HSE run on Ni2In2Sb in P-3m1 finished: B_0 = 101 GPa
r²SCAN run on monoclinic ordered Ba₀.₅Ca₀.₅InAs₀.₅P₀.₅ in C2/m, in the unit cell of BaCaAg₂AsP (remark: without LO-TO splitting) finished: highest phonon wavenumber at q = 0 (without LO–TO splitting) = 281 1/cm
PET-OMAD-S (machine-learned potential) run on cubic LiAlGe (lithium aluminum germanide) in F4̄3m finished: volume per atom = 18 Å³/atom [expt.: volume = 17.81 Å³/atom (293 K, diffraction)]
r²SCAN run on Mg2Si2P3Bi in C2 finished: frequency of the lowest Γ-point optical mode (negative values denote imaginary frequencies) = 85.00 1/cm
SCAN run on rhombohedral NiGaSb (nickel gallium antimonide) in R3̄m finished: average DOS within approximately ±0.2 eV of the Fermi level = 0.400 states/eV per atom
DFT-LDA run on rhombohedral MgGeO₃ in R32 finished: B_0 = 198 GPa [expt.: MgGeO3 (ilmenite, R-3): bulk modulus = 187 GPa]
r²SCAN+D3(BJ)-ATM run on trigonal MgCd₂Zn₃Te₆ (magnesium cadmium zinc telluride) in P3m1 finished: average electron effective mass = 0.12 m0
DFT-LDA run on β-InSe in P6₃/mmc, uniaxially strained by -0.5% along [112̄0] (remark: without LO-TO splitting) finished: highest phonon wavenumber at q = 0 (without LO–TO splitting) = 232 1/cm [expt.: unstrained InSe (P63/mmc): highest zone-centre phonon = 227 cm⁻¹ (micro-Raman at room temperature)]
HSE06+D3(BJ) run on triclinic AsPO₂F₂ in P1 finished: computed electronic band gap = 4.9 eV
HSEsol+SOC run on tetragonal SrPdIrGe₂ (strontium palladium iridium germanide) in I4̄m2 finished: computed electronic band gap = 0.0 eV
r²SCAN run on monoclinic Ga2S3 in Cc (remark: without LO-TO splitting) finished: highest phonon wavenumber at q = 0 (without LO–TO splitting) = 405 1/cm [expt.: highest zone-centre phonon = 411 cm⁻¹ (powder, infrared spectroscopy)]
r²SCAN run on trigonal RbAg₃Te₂ (rubidium silver telluride) in P3̄m1 finished: computed smallest direct gap = 2.252 eV
DFT-LDA run on β-Ga₂O₃ in C2/m, (001) plane strained biaxially by -2% finished: volume per atom = 10 Å³/atom [expt.: unstrained Ga2O3 (C2/m): volume = 10.44 Å³/atom (273 K, diffraction)]
GGA-PBEsol run on rhombohedral Ca₂Rh₃Mg intermetallic in R3̄m (remark: doubtful: the average over energy may be far from the value at the Fermi level itself, and can even change the other way) finished: average DOS within approximately ±0.4 eV of the Fermi level = 0.922 states/eV per atom
GGA-PBEsol run on TiCoGe in P-62m, +2.4% biaxial strain in the (0001) plane finished: magnetization M = 0.2 μB per atom
GGA-PBEsol run on monoclinic In₄N₂PSb in Cm finished: average DOS within approximately ±0.2 eV of the Fermi level = 0.209 states/eV per atom, G_VRH = 24.13 GPa, Young's modulus (Voigt–Reuss–Hill average) = 65.03 GPa, VRH Poisson's ratio = 0.347, H_V (empirical estimate) = 3.643 GPa, v_L (polycrystal) = 4.119 km/s
r²SCAN+D3(BJ) run on trigonal SbS in P3̄m1, [112̄0]–[0001] shear strain: +1.5% finished: frequency of the lowest Γ-point optical mode (negative values denote imaginary frequencies) = 13.82 1/cm
optB88-vdW run on rhombohedral TaZrCN in R3m finished: average DOS within approximately ±0.2 eV of the Fermi level = 0.305 states/eV per atom, avg. Fermi velocity v_F = 7.364 10⁵ m/s
HSE run on rhombohedral Ba₃NiO₄ (barium nickel oxide) in R3̄c, uniaxially strained by -1.2% along [112̄0] finished: volume per atom = 18 Å³/atom
HSE run on rhombohedral ordered In₀.₅Al₀.₅Sb₀.₁₂₅As₀.₈₇₅ in R3m finished: computed smallest direct gap = 0.256 eV
PET-OMat-S (machine-learned potential) run on rhombohedral NaInSe₂ (sodium indium selenide) in R3̄m finished: orientation-averaged phonon thermal conductivity at 300 K = 1.379 W m-1 K-1, lattice thermal conductivity κ_⊥ (normal to c) at 300 K = 1.675 W m-1 K-1, lattice thermal conductivity in the c direction at 300 K = 0.787 W m-1 K-1, lattice thermal conductivity (κ_xx + κ_yy + κ_zz)/3 at 300 K with one isotope per element = 1.384 W m-1 K-1
r²SCAN run on hexagonal ordered Cd₀.₅Hg₀.₅Se₀.₅Te₀.₅ in P6̄m2 finished: hole effective mass (harmonic mean over directions) = 0.234 m0
LDA+U run on hexagonal YAuO₂ (yttrium gold oxide) in P6₃/mmc finished: computed smallest direct gap = 2.505 eV
BEEF-vdW run on trigonal MgCd₃Hg₂S₆ (magnesium cadmium mercury sulfide) in P3m1, uniaxially strained by +1.6% along [112̄0] finished: energy relative to the unstrained structure = 0.827 meV atom⁻¹, stress along the uniaxial loading direction (positive for tension) = 0.683 GPa